DFT results

Mo3SiB2 (I-4m2), spin polarization neglected | r2SCAN meta-GGA | ΔE_f: -0.47 eV atom⁻¹
Bi2ScZr4N4 (P-3m1) | r2SCAN meta-GGA | ΔE_f: -1.52 eV atom⁻¹
Cs2Cu6P5 (I4/mmm) | r2SCAN meta-GGA | ΔE_f: -0.21 eV atom⁻¹
InSb2Se3S3 (P-3m1) | r2SCAN+rVV10 | ΔE_f: -0.28 eV atom⁻¹
CaLaAl3S7 (P21) | HSE06 hybrid DFT | ΔE_f: -1.69 eV atom⁻¹
tetragonal triuranium silicide | r2SCAN meta-GGA | ΔE_f: -0.25 eV atom⁻¹; vs measured: formation enthalpy = -105 kJ/mol (at 298 K, by calorimetry)
AlAs (Pbca) | r2SCAN meta-GGA | ΔE_f: -0.58 eV atom⁻¹; vs measured: AlAs (F-43m): formation enthalpy = -120 kJ/mol
kagome-staircase nickel orthovanadate | r2SCAN+U | ΔE_f: -1.90 eV atom⁻¹